Calculated properties

HSE run on ZnIr2Sn2 (space group No. 164) finished: volume = 18.0 Å³/atom
LDA run on CaTiN2 (space group No. 166) finished: volume = 11.0 Å³/atom [experiment: CaTiN2 (Pmmn): volume = 13.41 Å³/atom (293 K, diffraction)]
SCAN+rVV10 run on C16 Zr2Ni (space group I4/mcm) finished: volume = 18.0 Å³/atom [experiment: volume = 18.32 Å³/atom (diffraction)]
r²SCAN run on PbSnO3 (space group No. 160) (remark: doubtful: two programs disagree under PBEsol) finished: volume = 13.8 Å³/atom [experiment: PbSnO3 (Fd-3m): volume = 15.39 Å³/atom (diffraction)]
PET-OMAD-S (machine-learned potential) run on MgZnSe2 (space group I-42d) finished: volume = 24.2 Å³/atom
MACE-MPA-0 (machine-learned potential) run on Nb3Mo3AgAl (space group R3) finished: volume = 16.6 Å³/atom
GGA-PBEsol run on Li2YScSeS3 (space group Pm) finished: volume = 19.1 Å³/atom
GGA-PBEsol run on Pb2AlTaO6 (space group Fm-3m) finished: volume = 12.0 Å³/atom
AFQMC run on B3 BeSe finished: volume = 16.9 Å³/atom
rev-vdW-DF2 run on Li2InGaSeTe3 (space group No. 1), at 6 GPa finished: volume = 22.7 Å³/atom
LDA run on P2O2Se (space group I4/mmm) finished: volume = 11.9 Å³/atom
r2SCAN+SOC run on TiMo3 (space group Immm) finished: volume = 15.5 Å³/atom
HSE run on Na4BaP2 (space group R-3m) finished: volume = 25.3 Å³/atom
r²SCAN run on Ca4Cu4SbAs3 (space group No. 107) finished: volume = 20.3 Å³/atom
AM05 run on NaO3 (space group No. 4), at 10 GPa (remark: doubtful: the cells may differ in a second way, such as a distortion that only some of them made, so their differences needn't come from the stated change) finished: volume = 10.1 Å³/atom [experiment: NaO3 (Imm2) at ambient pressure: volume = 13.33 Å³/atom (diffraction)]
rMS-RPBEl run on Ca2Pd3Au (space group No. 166) finished: volume = 19.6 Å³/atom
MACE-MPA-0 (machine-learned potential) run on Rb2BaSn2Te4 (space group No. 12) finished: volume = 41.8 Å³/atom
HSE run on CdZnTe2 (space group Pmm2), +1% biaxial strain in the (001) plane finished: volume = 32.3 Å³/atom
BEEF-vdW run on Fe2CoGe (space group No. 123), -0.5% biaxial strain in the (100) plane finished: volume = 11.9 Å³/atom
optPBE-vdW run on AgHg2BSe4 (space group No. 82), +1.6% biaxial strain in the (001) plane finished: volume = 25.6 Å³/atom
r2SCAN-L run on Mg2Zn2S3Se (space group No. 6) finished: volume = 21.8 Å³/atom
r²SCAN run on PtCuAl6 (space group No. 123) finished: volume = 14.8 Å³/atom
r²SCAN run on NiPSe (space group No. 31) finished: volume = 15.8 Å³/atom
r²SCAN run on Au2CuIn (space group No. 139) finished: volume = 17.0 Å³/atom
r2SCAN+D3(BJ) run on AlTe (space group No. 166) finished: volume = 31.3 Å³/atom
LDA run on SnGe3O4 (space group P1), +2.25% biaxial strain in the (001) plane finished: volume = 15.8 Å³/atom
rMS-RPBEl run on Sc6Bi2SbS3 (space group No. 12) finished: volume = 22.0 Å³/atom
GGA-PBEsol run on TaZr2CN2 (space group No. 44) finished: volume = 11.6 Å³/atom
r2SCAN+D3(BJ)-ATM run on CsSnBr3 (space group R-3c) finished: volume = 38.7 Å³/atom
GGA-PBEsol run on BaSr2NiO4 (space group No. 15), at 7.5 GPa finished: volume = 14.9 Å³/atom
MS2 run on Zr2MoAu (space group No. 225) finished: volume = 18.8 Å³/atom
PET-OMAD-S (machine-learned potential) run on CaRuIrAs2 (space group I-4m2) finished: volume = 18.0 Å³/atom